{"formula": "Ge3 Si2 Sn3", "sg": "Fmm2, no. 42", "xc": "GFN1-xTB (tight binding)", "volume [Å³/atom]": 26.6}
{"formula": "intermetallic Pd2AuSn2", "sg": "P3m1, no. 156", "xc": "PBEsol", "volume [Å³/atom]": 19.2}
{"formula": "Bi2SbAsSe3Te3", "sg": "Pm", "xc": "PBE+D3(BJ)", "volume [Å³/atom]": 28.7}
{"formula": "Ag3 Ca3 P2 Sb1", "sg": "P-62m, no. 189", "xc": "LDA", "volume [Å³/atom]": 20.0}
{"formula": "lithium tantalum niobium oxide Li2TaNbO6", "sg": "R3, no. 146", "xc": "PBE", "volume [Å³/atom]": 10.8}
{"formula": "Ag1 Cl1 Ga1 Sb1", "sg": "R3m, no. 160", "xc": "LDA", "volume [Å³/atom]": 26.5}
{"formula": "rock-salt barium oxide", "xc": "AM05", "volume [Å³/atom]": 21.2}
{"formula": "HfZrO4", "sg": "P21", "xc": "r2SCAN", "volume [Å³/atom]": 11.7}
{"formula": "strontium hexaboride", "sg": "Pm-3m, no. 221", "xc": "PET-OMAD-S (machine-learned potential)", "volume [Å³/atom]": 10.4}
{"formula": "rhombohedral lithium niobate", "sg": "R3c, no. 161", "xc": "PBEsol", "volume [Å³/atom]": 10.5, "experiment": "volume 10.55 Å³/atom (diffraction)"}
{"formula": "Cl1 Lu1 P1 Sc1", "sg": "R3m, no. 160", "xc": "PBEsol", "volume [Å³/atom]": 19.7}
{"formula": "WCo3", "sg": "Pm-3m", "xc": "EAM (force field)", "volume [Å³/atom]": 12.3, "experiment": "WCo3 (P63/mmc): volume 11.69 Å³/atom (diffraction)"}